Compound  Symmetry  Theory  Result  lab value
HfTi2Pt4Bi4  I-42m  BEEF-vdW  mean electron mass 0.28 electron masses  -
Zr2PdAs3  P-4m2  HSE06  volume 19 Å³ per atom  -
ScCuPb  F-43m  PET-MAD-S 1.6 (machine-learned potential)  longitudinal speed of sound in a polycrystal 4.033 km/s; transverse speed of sound in a polycrystal 2.295 km/s; elastic Debye temperature 276.1 K  -
SbPO5  P4/nmm  r²SCAN  volume 11 Å³ per atom  SbPO5 (C2/c): volume = 12.35 Å³/atom (diffraction)